First-principles data

formula  symmetry  theory  remark  result  lab value
LiMgFeV2O8  Cm  r²SCAN+U  -  net magnetization 0.00 Bohr magnetons per atom  -
NaVF3  R3c  r²SCAN+U  -  net magnetization 0.00 Bohr magnetons per atom  -
Nb2FeC  P63/mmc  r2SCAN  -  crystal density 7.55 g/cm3; E_compound − E_competing phases 250 meV atom⁻¹; cohesive energy 6.48 eV atom⁻¹; density of states at the Fermi level 0.55 per eV per atom  -
Cs4MoO5  I-4  HSE06  -  theoretical band gap Eg 2.96 eV  -
Cs3TiS4  Pmm2  PBEsol  -  crystal density 3.70 g/cm3  -
AgBiSCl2  Cmcm  HSE06  -  theoretical Eg (direct) 2.01 eV  -
Mg3Zr2F14  C2/m  HSE06  -  theoretical band gap Eg 7.30 eV  -
Rb2KBF6  Fm-3m  HSE06  -  atomic volume 14.8 A^3/atom  -
LiCdVF6  P-31c  r²SCAN+U  -  relative volume increase over the lattice with all lithium extracted 0.4 %; average potential vs. Li metal for complete Li removal 4.17 V; binding energy averaged over all Li atoms in the crystal 4.17 eV atom⁻¹; ΔE vs. competing phases (all Li extracted) -17 meV atom⁻¹; E_hull after complete Li extraction -17 meV atom⁻¹  -
Ti9Ge  Cmcm  r2SCAN  -  atomic volume 17.0 A^3/atom  -
Tl3TaS4  I-43m  an optimally tuned hybrid with spin-orbit coupling  -  theoretical band gap Eg 2.93 eV  band gap 2.7 eV (optical absorption edge)
ZrMnNi4  F-43m  r2SCAN  -  largest atom-resolved magnetic moment 3.98 Bohr magnetons; saturation magnetization 0.78 T; Fermi-level spin polarization magnitude 44 %; ferromagnetic stabilization energy relative to the lowest competing magnetic order 80 meV per magnetic atom  -
cubic CsClO4  F-43m  r2SCAN  -  atomic volume 20.5 A^3/atom  volume 21.01 Å³/atom (diffraction)
MgAu(CN)3  P21/m  r2SCAN  -  net magnetization 0.00 Bohr magnetons per atom  -
tin selenohypodiphosphate  R-3  optB86b-vdW  -  theoretical offset of the lowest direct gap above the band gap Eg in a free-standing single layer 0.31 eV; depth of the highest occupied state below the vacuum level in an isolated layer 5.45 eV; vacuum level offset ΔE_vac between the two sides of an isolated layer 0.00 eV; theoretical bandgap difference ΔEg (isolated layer minus bulk crystal) 0.34 eV; net magnetic moment per unit area of a freestanding monolayer 0 μB per nm²  -
Lu3Cu3Sb4  I-43d  HSE06  -  theoretical Eg (direct) 0.83 eV  -
Y3PdGe2  Pnma  r2SCAN  -  crystal density 6.14 g/cm3; E_compound − E_competing phases 17 meV atom⁻¹; cohesive energy 5.03 eV atom⁻¹; density of states at the Fermi level 0.41 per eV per atom  -
Cr3TeBr7  P3m1  r²SCAN+U  the magnetic order is undecided  net magnetization 0.00 Bohr magnetons per atom  -
ytterbium oxysulfide  P-3m1  PBEsol  -  energy to promote an f electron to empty band states (Hubbard-I limit) 7.3 eV  -
RbHgBi  P4/nmm  r2SCAN  -  E_form -0.32 eV atom⁻¹  -
ordered SmMg2.5Cd0.5Ni  Amm2  r2SCAN  -  atomic volume 22.0 A^3/atom  -
TiSiAs  C2/m  r²SCAN+rVV10  -  crystal density 5.22 g/cm3; E_compound − E_competing phases 205 meV atom⁻¹; cohesive energy 4.78 eV atom⁻¹; density of states at the Fermi level 0.35 per eV per atom  -
SrCa2P2  P-3m1  HSE06  -  theoretical Eg (direct) 2.74 eV  -
CaAgSb  Pnma  r²SCAN+rVV10  -  crystal density 6.08 g/cm3; E_compound − E_competing phases 8 meV atom⁻¹; cohesive energy 3.52 eV atom⁻¹  -